Calculated properties

ordered HgAs0.5P1.5 (P2_1, No. 4) by r2SCAN+rVV10 -> ΔHf 0.0 eV atom⁻¹
NaInSn (P63mc) by r2SCAN meta-GGA -> ΔHf -0.3 eV atom⁻¹
CaNiCuP2 (P4/nmm) by r2SCAN meta-GGA -> ΔHf -0.8 eV atom⁻¹
ordered Zr0.5Ti0.5O2 (I4_1/a, No. 88) by r2SCAN meta-GGA -> ΔHf -3.5 eV atom⁻¹ [measured: ZrTiO4 (alloy, Pbcn): formation enthalpy -2024 kJ/mol, or -3.497 eV/atom (298 K, oxide-melt solution calorimetry)]
Sn4Ag3KGe3Si3As12 (R3, No. 146) by r2SCAN+rVV10 -> ΔHf -0.1 eV atom⁻¹
Pt3YO6 (Cmmm, No. 65) by DFT (PBEsol) -> ΔHf -1.3 eV atom⁻¹
Nb2BS (P63/mmc) by r2SCAN meta-GGA -> ΔHf -1.0 eV atom⁻¹
Zr7N6Cl2 (P-3m1, No. 164) by r2SCAN meta-GGA -> ΔHf -1.9 eV atom⁻¹